At the HSE06 on r²SCAN+rVV10 geometries level, rutile-type TiO₂ (P21/c phase, (101) film under 50% of the coherent epitaxial strain for RhO₂) (remark: not checked against measurements) shows a calculated band gap of 3.42 eV.
According to DD-PBE0 on r²SCAN+rVV10 geometries, perovskite SrTiO3 with 6 Hf for Ti in 8 formula units (one quasi-random cell, stress-free, space group P21) (remark: not checked against measurements) has a calculated band gap of 4.99 eV.
At the optB86b-vdW level, a MoS₂ monolayer on a polar single-layer CuInP₂Se₆ substrate (2×2/1×1 stacking, polar layer strained to match, polarization pointing toward MoS₂ on its Cu side) (remark: not checked against measurements) shows a calculated band gap of 1.08 eV.
At the DFT (PBEsol) level, t-HfO₂ (space group P42/nmc) with 6.25% Sc on cation sites, 1.56% compensating V_O and 3.12% uncompensated V_O, each per O site (zero stress, one Hf₃₀Sc₂O₆₁ special quasirandom structure (SQS)) (remark: not checked against measurements; the tetragonal cell is distorted, and is tetragonal only on average) shows a calculated band gap (counting any defect levels) of 1.08 eV.
At the DFT (PBEsol) level, wurtzite Al₀.₇₅Sc₀.₂₅N with 8.33% Gd on the cation sublattice (zero stress, one Al₃₂Sc₁₂Gd₄N₄₈ special quasirandom structure (SQS)) (remark: the same calculation in HSE06 missed its lab check; 4f levels left out) shows a calculated band gap (counting any defect levels) of 3.08 eV.
According to HSE06 on r²SCAN+rVV10 geometries, Ruddlesden-Popper Ba3Ti2O7 ((001) film at +2% biaxial strain, space group Fmm2) (remark: not checked against measurements) has a calculated band gap of 4.06 eV.
At the DD-PBE0 on r²SCAN+rVV10 geometries level, rutile TiO2 with 2 N for O and 1 O vacancy in 8 formula units (lowest arrangement found, stress-free, space group Imm2) (remark: not checked against measurements) shows a calculated band gap of 3.03 eV.
Experimentally, Hf3N4 (I-43d) has a band gap of 2.05 eV (soft X-ray absorption and emission spectroscopy). According to rev-vdW-DF2, c-trihafnium tetranitride (remark: on a k-mesh that can miss the band edges) has a calculated band gap of 1.05 eV.
According to HSE06 on r²SCAN+rVV10 geometries, Al₀.₇₅Sc₀.₂₅N (wurtzite), O content 6.25% of anion sites, compensating cation vacancies 2.08% of cation sites ((0001) film, biaxial strain ε = +2%, one quasi-random cation arrangement in an Al₃₅Sc₁₂N₄₅O₃ cell) (remark: this method missed its lab check) has a calculated band gap (counting any defect levels) of 4.47 eV.
At the hybrid DFT (HSE06) level, Mg/O co-substituted wurtzite Al₀.₆₇Sc₀.₃₃N (8.33% of cation sites Mg, 8.33% of anion sites O) (zero stress, one Al₂₈Sc₁₆Mg₄N₄₄O₄ special quasirandom structure (SQS)) (remark: this method missed its lab check) shows a calculated band gap (counting any defect levels) of 4.37 eV.
According to r²SCAN+rVV10, Mg-doped rutile TiO₂ with 1 Mg replacing Ti and 1 O vacancy per 8 formula units (energetically most favorable arrangement found, stress-free monoclinic cell (Cm)) (remark: not checked against measurements) has a calculated band gap of 2.58 eV.
According to HSE06 on r²SCAN+rVV10 geometries, (Mg, Si)-codoped GaN in the rocksalt structure (12.5% and 12.5% of cation sites, respectively) (zero stress, one Ga₃₆Mg₆Si₆N₄₈ special quasirandom structure (SQS)) (remark: this method missed its lab check) has a calculated band gap (counting any defect levels) of 2.47 eV.
At the HSE06 on r²SCAN+rVV10 geometries level, layered hexagonal (held flat) Al0.75Sc0.25N with La on 16.7% of the cation sites (clamped to the wurtzite phase's (0001) plane at 0% biaxial strain, one quasi-random Al28Sc12La8N48 cell) (remark: this method missed its lab check) shows a calculated band gap (counting any defect levels) of 2.57 eV.
According to HSE06 on r²SCAN+rVV10 geometries, polar α-In₂Se₃-type monolayer Al₂Se₃ covered with a monolayer of WS₂ (30°-twisted 2×2-on-√3×√3 heterostructure, misfit strain in the polar layer, its tetrahedral side in contact, its dipole directed toward WS₂) (remark: not checked against measurements) has a calculated band gap of 1.12 eV.
Measurements on Zn3N2 (cubic anti-bixbyite, Ia-3) find an optical gap of 1.31 eV (film, optical transmittance and reflectance). At the optB88-vdW//rev-vdW-DF2 level, anti-bixbyite trizinc dinitride (remark: on a k-mesh that can miss the band edges) shows a calculated band gap of 0.00 eV.
At the HSE06 on r²SCAN+rVV10 geometries level, Nd-substituted Pbca ZrO₂ (antipolar orthorhombic), Nd/(all cations) = 18.8%, compensating O vacancy site fraction = 4.69% (zero stress, one Zr₂₆Nd₆O₆₁ special quasirandom structure (SQS)) (remark: not checked against measurements; 4f levels left out) shows a calculated band gap (counting any defect levels) of 5.16 eV.
At the HSE06 on r²SCAN+rVV10 geometries level, rutile-phase TiO₂ doped substitutionally with 1 Al in place of Ti and interstitially with 1 H per 8 formula units (most stable configuration found, (110)-oriented film pseudomorphic on MoO₂, P1 symmetry) (remark: not checked against measurements) shows a calculated band gap of 3.92 eV.
According to DFT (r2SCAN), Nb-doped antipolar o-ZrO₂ (Pbca) with 12.5% Nb and 3.12% compensating vacancies, both as fractions of the cation sites (zero stress, one Zr₂₇Nb₄O₆₄ special quasirandom structure (SQS)) (remark: not checked against measurements) has a calculated band gap (counting any defect levels) of 3.36 eV.
At the DFT (LDA) level, ZrO₂ with the monoclinic P21/c crystal structure (εxx = εyy = +1% referred to the polar phase's (011) plane, this phase's own lowest-energy orientation) (remark: not checked against measurements) shows a calculated band gap of 3.74 eV.
According to DD-PBE0 on r²SCAN+rVV10 geometries, anatase TiO₂ co-doped with 1 La and 1 Ta on Ti sites per 16 formula units (energetically preferred among sampled configurations, mechanically free, C2 structure) (remark: not checked against measurements) has a calculated band gap of 3.46 eV.
According to DFT (r2SCAN), Y-Ta co-doped m-ZrO₂ (P21/c), 3.12 cat% Y and 3.12 cat% Ta (zero stress, one Zr₃₀YTaO₆₄ special quasirandom structure (SQS)) (remark: not checked against measurements) has a calculated band gap (counting any defect levels) of 4.03 eV.
According to HSE06 on r²SCAN+rVV10 geometries, wurtzite GaN with 4.17% In on the cation sublattice (zero stress, one Ga₄₆In₂N₄₈ special quasirandom structure (SQS)) (remark: this method missed its lab check) has a calculated band gap (counting any defect levels) of 3.09 eV.
At the HSE06 on r²SCAN+rVV10 geometries level, rutile-type TiO₂ with 1 Nd and 1 Ta substituted on the Ti sublattice per 8-formula-unit cell (energetically preferred among sampled configurations, mechanically free, P1 structure) (remark: not checked against measurements; functionals give different forms of the rutile cell; 4f levels left out) shows a calculated band gap of 3.70 eV.
According to HSE06 on r²SCAN+rVV10 geometries, monoclinic (P21/c) Hf0.5Zr0.5O2 with Y on 6.25% of the cation sites and Ta on 6.25% of the cation sites (clamped to the polar phase's (001) plane at +2% biaxial strain, in its own lowest orientation, one quasi-random Hf14Zr14Y2Ta2O64 cell) (remark: not checked against measurements) has a calculated band gap (counting any defect levels) of 5.13 eV.